In the lab, CaGeO3 (Pnma) shows a volume of 10.32 Å³/atom (diffraction).
Task: estimate the r2SCAN meta-GGA result for orthorhombic CaGeO3 perovskite.
Answer: volume 10 Å³/atom

Task: estimate the r2SCAN+rVV10 result for KGe7As8P3 [Pmc2_1].
Answer: lowest optical vibration at Γ 40 cm⁻¹ and highest vibration at Γ, with the longitudinal shift 377 cm⁻¹